Computed values

* zirconium telluride (Zr3Te), slab model of the (110) surface, approximately 10 Å thick, with Se on the outermost Te sites: HISS computed band gap 0.00 eV
* SrMgCu2Zn2 intermetallic (space group No. 164): SevenNet-0 (machine-learned potential) elastic constant C44 11.19 GPa, Poisson's ratio (Hill average) 0.350, longitudinal speed of sound in a polycrystal 3.674 km/s, transverse speed of sound in a polycrystal 1.767 km/s, elastic Debye temperature 217.7 K
* ordered In0.25Ga0.75P (space group No. 38), Cd_In, 1/4 substitution: PBEsol computed widest gap near the Fermi level 0.883 eV, computed gap between filled and empty levels 0.000 eV
* rhombohedral Bi2Se3 (space group No. 166), Na_Bi, 1/14 substitution: DD-r2SCANH computed widest gap near the Fermi level 0.929 eV; vs experimental value: undoped Bi2Se3 (quintuple-layer structure, R-3m): band gap = 0.3 eV (ARPES)
* ordered Ba0.5Sr0.5Ga2O4 (space group No. 44), Zn_Ga, 1/8 substitution: optB88-vdW net spin moment of the cell 1 μB, largest spin moment on one atom 0.337 μB
* potassium osmium bromide (K2OsBr6) (space group No. 225), S_Br, 16.7% S doping: WC density of states within about 0.4 eV of the Fermi level 0.522 states/eV per atom
* hafnium zinc nitride (Hf3Zn3N) (space group No. 227): SG4 (remark: doubtful: it includes the strain energy of another functional's geometry) energy of formation -0.79 eV/atom
* silver tin manganese telluride (AgSnMnTe3) (space group No. 11), (100) facet, t_film = 15.1 Å: r2SCAN density of states within about 0.2 eV of the Fermi level 0.294 states/eV per atom, spin polarisation near the Fermi level 84.54 %, largest spin moment on one atom 4.071 μB
* magnesium cadmium zinc oxide (MgCdZn4O6) (space group No. 143), V_O^{0} (next to 1 Cd, 1 Mg and 2 Zn), 36-atom supercell, elemental reference states: HSE06 (remark: doubtful: it includes the strain energy of another functional's geometry) defect formation energy 3.86 eV
* BaCF (space group No. 12): HISS computed smallest direct gap 5.400 eV
* niobium molybdenum silicide (Nb4MoSi3) (space group No. 15), W_Mo, 1/4 substitution: PBEsol density of states within about 0.4 eV of the Fermi level 0.577 states/eV per atom
* RhSn2 intermetallic, slab model of the (101) surface, thickness t ≈ 11 Å: HSE06 work function 4.44 eV